1. ordered InSb0.75As0.25 [P3m1]: PBE (remark: doubtful) electronic density of states near the Fermi level (within about 0.2 eV) 0.042 states/eV per atom
2. Mn6N2PtRu [P4/mmm], under biaxial strain of +1% in the (110) plane: PBE (remark: doubtful) unit-cell parameter a 3.884 Å, c lattice constant 7.832 Å, density ρ 9.188 g/cc, mean nearest-neighbour distance 2.097 Å, distance from nitrogen to the closest atom in its first coordination shell 1.948 Å, distance from nitrogen to the furthest atom in its first coordination sphere 1.967 Å
3. Al2GaP3 [P3m1]: PBEsol C33 169.2 GPa, C44 42.24 GPa
4. ordered Cd0.75Zn0.25S0.75Se0.25 [P3m1]: r2SCAN (remark: doubtful: it includes the strain energy of another functional's geometry) ΔE_f -0.80 eV atom⁻¹
5. CdO2Sn [Pm]: mBJ computed E_g 0.71 eV
6. Al2TeSe [R3m]: PBE+D3(BJ) density ρ 3.940 g/cc, mean nearest-neighbour distance 2.549 Å, unit-cell parameter a 3.903 Å, c lattice constant 24.97 Å, Al-site bond length averaged over the 4 nearest neighbours 2.565 Å
7. ordered PbSe0.5Te0.5 [P4/mmm]: PBEsol unit-cell parameter a 4.445 Å, c lattice constant 6.287 Å, density ρ 8.302 g/cc, mean nearest-neighbour distance 3.143 Å
8. CaP2Ru2 [I4/mmm]: PET-OMat-S (machine-learned potential) volume 16.3 Å^3/atom
9. wurtzite CdTe [P63mc]: HSE06@PBE computed E_g 1.54 eV [observed: CdTe (P63mc): band gap 1.47 eV (film, UV-Vis absorption)]
10. LiNbO3 [C2/m]: PBEsol density ρ 4.109 g/cc, mean nearest-neighbour distance 1.968 Å, unit-cell parameter a 5.026 Å, b 9.624 Å, c lattice constant 5.047 Å, β (conventional cell) 101.8 deg [observed: LiNbO3 (trigonal 3m, R3c): density 4.64 g/cm³ (single crystal)]
11. ordered LaAl0.5Ga0.5O3 [R-3], pressure: 5 GPa: MACE-MPA-0 (machine-learned potential) volume 11.3 Å^3/atom
12. GaAlAsSb [P3m1], -1.6% uniaxial strain along [0001]: PBE strain energy per atom 2.483 meV/atom, applied uniaxial stress (σ > 0 for tension) -1.810 GPa
13. Br3Cd2HgI3 [I-4m2], pressure: 2 GPa: PBE+D3(BJ) (remark: doubtful) electronic density of states near the Fermi level (within about 0.2 eV) 0.046 states/eV per atom
14. rock-salt InN [Fm-3m]: HSEsol computed E_g 0.89 eV [observed: InN (phase not stated): band gap 0.7 eV (approximate, revised value)]
15. FeI3O9 [P63], [0001] axis strained uniaxially by +1.6%: PBE (remark: not the ground state) applied uniaxial stress (σ > 0 for tension) 0.318 GPa
16. CuO2Sn, 2D sheet, +4.5% in-plane uniaxial strain perpendicular to the shortest lattice vector, other dimensions fixed: LDA (remark: doubtful) electronic density of states near the Fermi level (within about 0.2 eV) 0.417 states/eV per atom